Computed values

Ca3Pd2Zn9 [Immm] by DFT (r2SCAN) => calculated electronic band gap 0.00 eV
IrO3F [P-1] by r2SCAN+rVV10 => density 7.22 g/cm^3, formation energy ΔEcp relative to the most competing phases 85 meV per atom, cohesive energy (E_coh) 4.22 eV atom⁻¹, DOS at the Fermi level 0.39 per eV per atom
magnesium metagermanate ilmenite by DFT (r2SCAN) => formation energy from the elements -2.34 eV atom⁻¹ [observed: MgGeO3 (phase not stated): formation enthalpy -1208.3 kJ/mol (298 K)]
AlTiSe3 [#6] by r2SCAN+rVV10 => mean atomic volume 22.8 Å^3/atom
La2InGaO6 [#11], spin polarization neglected by r2SCAN+U => density 7.12 g/cm^3
YSe2S [#63] by rev-vdW-DF2 => net magnetic moment μ 0.00 μB/atom
TiSbCO5 [#12] by r2SCAN+U+rVV10 => mean atomic volume 15.4 Å^3/atom
Ga2Ti5N3 [#166] by DFT (r2SCAN) => density 5.72 g/cm^3, formation energy ΔEcp relative to the most competing phases 13 meV per atom, cohesive energy (E_coh) 5.79 eV atom⁻¹, DOS at the Fermi level 0.56 per eV per atom
Y2CoSnO6 [#11] by r2SCAN+U+rVV10 => largest atomic magnetic moment 2.54 μ_B, saturation magnetization 0.00 T, energy gain of the FM state over the most stable alternative spin configuration -48 meV per magnetic atom
Mn2MoF7 [#5], (110) slab by r2SCAN+U (remark: may be polar) => surface formation energy 0.66 J m-2
D024 HfPt3 [P63/mmc] by DFT (r2SCAN) => modulus of rigidity 114 GPa, Young's modulus (Y) 296 GPa
Rb2CaMn4P4 [I4/mmm] by hybrid DFT (HSE06) => calculated electronic band gap 1.05 eV
HfNiAs2 [Pnnm] by r2SCAN+rVV10 => mean atomic volume 17.7 Å^3/atom
ScIrSbTe5 [#11] by r2SCAN+rVV10 => mean atomic volume 28.6 Å^3/atom
Sc3Ge [#57] by DFT (r2SCAN) => mean atomic volume 22.1 Å^3/atom
CrAgIn8 [#129] by DFT (r2SCAN) => mean atomic volume 23.7 Å^3/atom
SrY2BiSe6 [Pc] by DFT (r2SCAN) => formation energy from the elements -1.69 eV atom⁻¹
YIF8 [P21] by r2SCAN+rVV10 => calculated minimum direct band gap 5.36 eV
Sr3As4O12I2 [P-3] by r2SCAN+rVV10 => formation energy from the elements -1.98 eV atom⁻¹
cesium strontium iodide (CsSrI3) [#63] by DFT (r2SCAN) => bulk modulus 13 GPa
InGaV2O6 [#12] by r2SCAN+U => formation energy from the elements -2.28 eV atom⁻¹
V2Bi [#139] by r2SCAN+rVV10 => formation energy from the elements 0.03 eV atom⁻¹
S [P4/n] by rev-vdW-DF2 => mean atomic volume 28.1 Å^3/atom [observed: S (Fddd): volume 25.76 Å³/atom (298 K, diffraction)]
Cd3IrO6 [#206], transition: Néel by HSE06 fit to orders => Néel temperature in the mean-field approximation from a fit to HSE06 energies of magnetic configurations 209 K, Curie-Weiss temperature from HSE06 energy mapping -185 K, HSE06 spin-wave bandwidth from exchange constants fitted to magnetic orderings 37 meV, magnon speed from a fit to HSE06 energies of magnetic configurations 16.6 km s⁻¹